Simulation summary

Task: estimate the HSE06 result for the (100) surface plane of Cu8Al3 intermetallic (C2/m, monoclinic) (t_film = 8.0 Å).
Answer: calculated energy gap 0.00 eV

Task: estimate the HSE06 result for the (101) surface plane of Pt3Ga intermetallic (I4/mcm, tetragonal) (t_film = 6.7 Å).
Answer: calculated energy gap 0.00 eV

Task: estimate the LDA result for titanium carbide (Ti6C5) (C2/m, monoclinic).
Answer: calculated energy gap 0.00 eV

Task: estimate the HSEsol result for the (111) surface plane of cesium bismuth fluoride (Cs2BiF6) (Fm-3m, cubic) (t_film = 21.5 Å).
Answer: calculated energy gap 0.00 eV

Task: estimate the HSE06 result for the (100) surface of MgPt2Al (I4/mmm) (4.1 Å film).
Answer: calculated energy gap 0.00 eV

Q: What does HSE06 give for Cu2SiTe3 (Cc, monoclinic)?
A: The calculated energy gap is 1.03 eV.

Q: What does HSE06 give for Co4Cu intermetallic (I4/m, tetragonal)?
A: The calculated energy gap is 0.00 eV.

Q: What does PBEsol give for Sn6TeSe3S4 (P1)?
A: The calculated energy gap is 0.00 eV.

Task: estimate the HISS+SOC result for the (001) surface of BaTiO3 (C2/m) (6.0 Å film).
Answer: calculated energy gap 5.52 eV
In experiments on bulk BaTiO3 (P4mm), the band gap is 3.4 eV (bulk).

Task: estimate the r2SCAN result for a (100)-cut slab of ScGeO (thickness: approx. 7 Å, indexing: ordered cell, substitution: Bi for outermost Sc).
Answer: calculated energy gap 0.00 eV

Q: What does HSE06 give for the strontium trisulfide(100) surface (P-421m, tetragonal) (t_film = 16.6 Å)?
A: The calculated energy gap is 2.39 eV.

Task: estimate the HSE06 result for In4P3Sb (R3m).
Answer: calculated energy gap 0.00 eV

Task: estimate the HISS result for the ZnSr2PAs(100) surface (Cmc21, orthorhombic) (t_film = 4.2 Å).
Answer: calculated energy gap 1.01 eV

Task: estimate the PBEsol+DMFT result for the (001) surface plane of barium vanadium sulfide (Ba2VS4) (I4/mmm, tetragonal) (t_film = 15.6 Å).
Answer: calculated energy gap 0.00 eV

Q: What does HSE06 give for a (11-20) film of Mg3Pd (about 12 Å thick, with Au for the outermost Mg)?
A: The calculated energy gap is 0.00 eV.

Task: estimate the HSE06 result for the copper germanium sulfide(010) surface (Imm2, orthorhombic) (t_film = 16.5 Å).
Answer: calculated energy gap 0.71 eV
When bulk Cu2GeS3 (Cc) is measured, the band gap is 1.59 eV (exciton photoluminescence).

Q: What does rev-vdW-DF2 give for CaPd2In7 intermetallic (I4/mmm, tetragonal)?
A: The calculated energy gap is 0.00 eV.

Q: What does HSE12s give for Sn2ZrS2Se4 (Cm, monoclinic)?
A: The calculated energy gap is 1.00 eV.

Q: What does r2SCAN give for the (010) surface plane of Ba3Ag2Sn2 intermetallic (C2/m, monoclinic) (t_film = 4.9 Å)?
A: The calculated energy gap is 0.00 eV.

Q: What does HSE06 give for BiNi2SbP2 (P21, monoclinic)?
A: The calculated energy gap is 0.00 eV.

Task: estimate the r2SCAN result for the Ge3SiC(010) surface (Cm, monoclinic) (t_film = 5.5 Å).
Answer: calculated energy gap 0.43 eV

Task: estimate the MGGAC result for the (010) surface plane of tungsten vanadium oxide (WVO4) (Pbcn, orthorhombic) (t_film = 16.6 Å) (remark: not the ground state; doubtful: the cells may be in different spin or electronic states, so their differences needn't come from the stated change).
Answer: calculated energy gap 0.00 eV

Task: estimate the r2SCAN result for the (101) surface plane of FePt5Zn4 intermetallic (P4/mmm, tetragonal) (t_film = 11.1 Å).
Answer: calculated energy gap 0.00 eV

Q: What does PBEsol give for the bismuth(10-11) surface (P63/mmc, hexagonal) (t_film = 7.7 Å)?
A: The calculated energy gap is 0.00 eV.
In the lab, Bi (phase not stated) shows a band gap of 0.8 eV (monolayer, planar honeycomb bonded to SiC(0001), topologically nontrivial gap).

Q: What does HISS give for SrPdAuSi2 (I-4m2)?
A: The calculated energy gap is 0.00 eV.

Task: estimate the MGGAC result for the (100) surface of SrRuSi3 (I4mm) (4.2 Å film).
Answer: calculated energy gap 0.00 eV

Task: estimate the HSE06 result for ZrCu2STe2 (C2/m, monoclinic).
Answer: calculated energy gap 0.92 eV

Q: What does HSE06 give for the (100) surface of CaScPt2Al (I-4m2) (8.3 Å film)?
A: The calculated energy gap is 0.00 eV.

Q: What does HISS give for the (100) surface of Cd3Zn2S3Se2 (Imm2) (4.0 Å film)?
A: The calculated energy gap is 3.30 eV.

Task: estimate the PBEsol result for Cs2Li2CdHgSe4 (C222).
Answer: calculated energy gap 1.21 eV

Task: estimate the HSE06 result for LaPtPdIn intermetallic (R3m, rhombohedral).
Answer: calculated energy gap 0.00 eV

Task: estimate the PBEsol result for Ba4Sr4Ca5 intermetallic (I4/m, tetragonal).
Answer: calculated energy gap 0.00 eV